Computed values

MACE-MPA-0 (machine-learned potential) run on TlHg3O2 [Pmma] (remark: doubtful: it relaxed to a cell whose proportions differ from the given one's by over 8%) finished: wavenumber of the lowest-lying optical phonon at the Brillouin zone centre (negative if imaginary) = -211.2 cm⁻¹
SevenNet-l3i5 (machine-learned potential) run on Li2O3 [#12] finished: E_f = -0.96 eV/atom
SevenNet-l3i5+D3(BJ) (machine-learned potential) run on MoSSe [P-6m2], +1% uniaxial strain along [0001] finished: V/N = 18.7 Å3/atom
PET-MAD-S 1.6 (machine-learned potential) run on CrMoCN [P-6m2], at 8 GPa finished: V/N = 9.0 Å3/atom
PET-OMat-S (machine-learned potential) run on Ga4K4SSe7 [#156] (remark: doubtful: it includes the strain energy of another functional's geometry) finished: E_f = -0.13 eV/atom
revPBE+D3(BJ) run on chalcopyrite AlCuS2, +2% [100] uniaxial strain finished: calculated minimum vertical band gap = 1.554 eV [measured: unstrained AlCuS2 (chalcopyrite, I-42d): band gap 3.49 eV]
GLLB-SC run on Sn3GeSi2N8 [#6], under biaxial strain of +1.5% in the (100) plane finished: average electron effective mass = 0.26 mₑ
DFT (PBE) run on diamond cubic Si [#227], under 3 GPa finished: a-axis lattice constant = 5.412 Å, density = 2.354 g/cm^3, average nearest-neighbor distance = 2.343 Å [measured: Si (Fd-3m) at ambient pressure: a = 5.43 Å (298 K), density 2.33 g/cm³ (bulk)]
SCAN run on HgCd3Te4 [#215], under 8 GPa finished: calculated minimum vertical band gap = 0.774 eV [measured: Cd0.75Hg0.25Te (alloy, F-43m): optical gap 1.15 eV (film, electrodeposited as x = 0.72, annealed at 300 C with Hg loss, optical absorption)]
revPBE run on Co2Ru4WMo [#187], under biaxial strain of +2% in the (0001) plane finished: magnetization M = 0.42 μB/atom
r2SCAN meta-GGA run on W3GeSi5 [#42], [001] axis strained by -3%, remaining dimensions unchanged finished: applied uniaxial stress (σ > 0 for tension) = -19.01 GPa
DFT (PBEsol) run on ZnMgO2 [#166], under biaxial strain of +0.75% in the (0001) plane finished: E_strained − E_unstrained = 1.170 meV per atom, mean biaxial stress (tension positive) = 2.535 GPa
DFT (PBEsol) run on NiCo2RuSi8 [#8], sheared by +2.25% between the [001] and [010] axes finished: D(E) averaged from about 0.4 eV below to about 0.4 eV above E_F = 0.351 states/eV per atom, shear stress = 1.406 GPa
GW (G0W0@PBE) run on Mg3PAs [#67] finished: calculated minimum vertical band gap = 1.188 eV
MACE-MPA-0 (machine-learned potential) run on SnGeO2S2 [#65], under 4 GPa finished: V/N = 15.5 Å3/atom
PET-MAD-S 1.6 (machine-learned potential) run on wurtzite GaN [#186], under biaxial strain of -2% in the (0001) plane (remark: without LO-TO splitting) finished: highest optical phonon frequency at Γ = 703 cm⁻¹ [measured: unstrained GaN (P63mc): highest zone-centre phonon 692 cm⁻¹ (300 K, inelastic x-ray scattering)]
AM05 run on rock-salt AgBr [Fm-3m], -1% biaxial strain in the (111) plane finished: wavenumber of the lowest-lying optical phonon at the Brillouin zone centre (negative if imaginary) = 83.32 cm⁻¹
MACE-MPA-0 (machine-learned potential) run on Ti2CoCu [P4/mmm] finished: wavenumber of the lowest-lying optical phonon at the Brillouin zone centre (negative if imaginary) = 57.82 cm⁻¹
GFN1-xTB (tight binding) run on SnSi5C4Ge2 [#156] finished: elastic stiffness constant C33 = 266.6 GPa, elastic stiffness constant C44 = 39.79 GPa
r²SCAN+rVV10 run on WSnTe4 [#187], under biaxial strain of -3% in the (0001) plane finished: D(E) averaged from about 0.2 eV below to about 0.2 eV above E_F = 0.405 states/eV per atom
DFT (PBEsol) run on Sn2GeC [#115] finished: bulk modulus = 79 GPa
DFT-LDA run on Hf2PbSnO6 [#38], under biaxial strain of -1% in the (010) plane finished: average electron effective mass = 0.33 mₑ
DFT (PBE) run on ErS [#216], (001) biaxial strain, ε_∥ = -2.25%, ε_⊥ = 0 finished: average nearest-neighbor distance = 2.654 Å, minimum distance from Er to its nearest neighbors = 2.654 Å, longest Er–neighbour distance in the first coordination sphere = 2.654 Å
HSE06 hybrid DFT run on ThCN [C2/m], +2% biaxial strain in the (100) plane finished: calculated minimum vertical band gap = 3.170 eV